DFT results

* MnFePd3Ni3 (space group Amm2), (001)-plane biaxial strain: -1.5%: GGA-PBEsol a-axis lattice constant 3.626 Å, lattice parameter b 7.333 Å, lattice constant c 7.442 Å, theoretical density 10.17 g/cc, mean nearest-neighbor separation 2.545 Å, distance from nickel to the closest atom in its first coordination shell 2.527 Å
* rocksalt titanium(III) nitride, pressurized to 6 GPa: GGA-PBEsol a-axis lattice constant 4.178 Å, theoretical density 5.636 g/cc, mean nearest-neighbor separation 2.089 Å, distance from nitrogen to the closest atom in its first coordination shell 2.089 Å, distance from N to its farthest first-shell neighbor 2.089 Å, volume change -1.900 % [measured: TiN (Fm-3m) at ambient pressure: density 5.43 g/cm³ (theoretical density); TiN (NaCl type, Fm-3m) at ambient pressure: a = 4.238 Å]
* zirconium nitride bromide (space group Pmmn), (001)-plane biaxial strain: +1.6%: r2SCAN+D3(BJ) a-axis lattice constant 3.668 Å, lattice parameter b 4.170 Å, lattice constant c 8.579 Å, theoretical density 4.685 g/cc, mean nearest-neighbor separation 2.361 Å, distance from zirconium to the closest atom in its first coordination shell 2.158 Å [measured: ZrNBr (Pmmn): a = 4.116, b = 3.581, c = 8.701 Å (on the paper's own axes)]
* RhCo (space group R-3m), at 12 GPa: GGA-PBEsol a-axis lattice constant 2.575 Å, lattice constant c 12.28 Å, theoretical density 11.44 g/cc, mean nearest-neighbor separation 2.529 Å, distance from rhodium to the closest atom in its first coordination shell 2.529 Å, distance from Rh to its farthest first-shell neighbor 2.575 Å
* manganese metatitanate (space group R3c), (0001)-plane biaxial strain: -1.5%: r²SCAN a-axis lattice constant 5.097 Å, lattice constant c 14.01 Å, theoretical density 4.767 g/cc, mean nearest-neighbor separation 1.906 Å, distance from titanium to the closest atom in its first coordination shell 1.865 Å, distance from Ti to its farthest first-shell neighbor 1.865 Å [measured: unstrained MnTiO3 (LiNbO3 structure (MnTiO3 II), R3c): a = 5.205, c = 13.7 Å; unstrained MnTiO3 (LiNbO3 structure (MnTiO3-II), R3c): density 4.68 g/cm³]
* TiMoS2Te2 (space group P-6m2), (0001)-plane biaxial strain: +0.5%: rev-vdW-DF2 a-axis lattice constant 3.324 Å, lattice constant c 13.55 Å, theoretical density 5.929 g/cc, mean nearest-neighbor separation 2.610 Å, distance from tellurium to the closest atom in its first coordination shell 2.773 Å, distance from Te to its farthest first-shell neighbor 2.773 Å
* HfWTi2O8 (space group Pmmm), +0.8% biaxial strain in the (001) plane: GGA-PBEsol a-axis lattice constant 3.041 Å, lattice parameter b 6.654 Å, lattice constant c 6.708 Å, theoretical density 7.170 g/cc, mean nearest-neighbor separation 1.994 Å, distance from tungsten to the closest atom in its first coordination shell 1.970 Å
* HoCoCrSi2 (space group Ibam): GGA-PBE a-axis lattice constant 9.868 Å, lattice parameter b 11.04 Å, lattice constant c 5.571 Å
* NaCuH2S2 (space group Pccm): GGA-PBE a-axis lattice constant 4.840 Å, lattice parameter b 6.538 Å, lattice constant c 6.477 Å, theoretical density 2.474 g/cc, mean nearest-neighbor separation 1.778 Å
* Ba3Al2Si2 (space group Immm), +2% biaxial strain in the (010) plane: GGA-PBEsol a-axis lattice constant 4.345 Å, lattice parameter b 4.944 Å, lattice constant c 20.24 Å, theoretical density 3.988 g/cc, mean nearest-neighbor separation 2.957 Å, distance from silicon to the closest atom in its first coordination shell 2.560 Å [measured: Ba3Al2Si2 (Immm): a = 4.204, b = 5.081, c = 19.57 Å (diffraction, on the paper's own axes)]
* AlB2-type HfB2 (space group P6/mmm), -1.5% uniaxial strain along [0001]: GGA-PBEsol a-axis lattice constant 3.136 Å, lattice constant c 3.397 Å, theoretical density 11.49 g/cc, mean nearest-neighbor separation 2.034 Å, distance from boron to the closest atom in its first coordination shell 1.810 Å, distance from B to its farthest first-shell neighbor 1.810 Å [measured: unstrained HfB2 (P6/mmm): a = 3.142, c = 3.476 Å; unstrained HfB2 (hexagonal, P6/mmm): density 11.19 g/cm³ (theoretical density)]
* PtSSe (space group P-3m1), P-3m1 order with 25% unlike pairs: PBE+D3(BJ) a-axis lattice constant 3.674 Å, lattice constant c 9.503 Å, theoretical density 9.152 g/cc, mean nearest-neighbor separation 2.450 Å
* Zr2TaNbN4 (space group P2/m), at 8 GPa: GGA-PBE a-axis lattice constant 5.463 Å, lattice parameter b 3.154 Å, lattice constant c 5.438 Å, theoretical density 9.633 g/cc, mean nearest-neighbor separation 2.209 Å, avg. NN distance at the Zr site (6 neighbors) 2.248 Å
* BaCaTi2O6 (space group P4/mmm), pressurized to 4 GPa: r²SCAN a-axis lattice constant 3.904 Å, lattice constant c 7.793 Å, theoretical density 5.160 g/cc, mean nearest-neighbor separation 2.093 Å, distance from calcium to the closest atom in its first coordination shell 2.683 Å, distance from Ca to its farthest first-shell neighbor 2.761 Å
* ordered Sn0.25Ge0.75Te (space group Cmmm): GGA-PBEsol a-axis lattice constant 8.492 Å, lattice parameter b 11.99 Å, lattice constant c 4.233 Å, theoretical density 6.525 g/cc, mean nearest-neighbor separation 2.962 Å
* zirconium cobalt trihydride (space group Cmcm): GGA-PBE a-axis lattice constant 3.533 Å, lattice parameter b 10.39 Å, lattice constant c 4.322 Å, theoretical density 6.415 g/cc, mean nearest-neighbor separation 1.748 Å, distance from cobalt to the closest atom in its first coordination shell 1.613 Å [measured: a = 3.527, b = 10.463, c = 4.343 Å (powder, 298 K, diffraction, on the paper's own axes), density 6.5 g/cm³]